Benchmark for In2Se3 (R3m)

Band gap: calculated: rev-vdW-DF2 0.36 eV; HSE06+D3 1.45 eV; r2SCANh 1.49 eV; GW (G0W0@r2SCAN) 1.51 eV; DD-RSH-CAM with spin-orbit coupling 1.57 eV; HSE06 1.34 eV; r2SCAN 0.98 eV; HSE06 with spin-orbit coupling 1.29 eV; r2SCAN+rVV10 0.97 eV | lab: 1.42 eV (alpha, 3R rhombohedral, single crystal, UV-vis absorption)
Volume: calculated: r2SCAN+rVV10 27.3 Å³/atom; r2SCANh 28.16 Å³/atom; rev-vdW-DF2 27.59 Å³/atom; HSE06+D3 26.1 Å³/atom; r2SCAN 28.32 Å³/atom | lab: 27.25 Å³/atom (diffraction)
Formation energy: calculated: r2SCAN+rVV10 -0.676 eV/atom; rev-vdW-DF2 -0.494 eV/atom; HSE06+D3 -0.634 eV/atom; r2SCAN -0.688 eV/atom; r2SCANh -0.719 eV/atom | lab: -275.8 kJ/mol, or -0.5717 eV/atom (formation enthalpy, recommended value from an assessment of experiments)
Bulk modulus: calculated: r2SCAN+rVV10 35 GPa; r2SCAN 25 GPa | lab: 40 GPa (3-layer polytype, powder, synchrotron XRD in diamond anvil cell)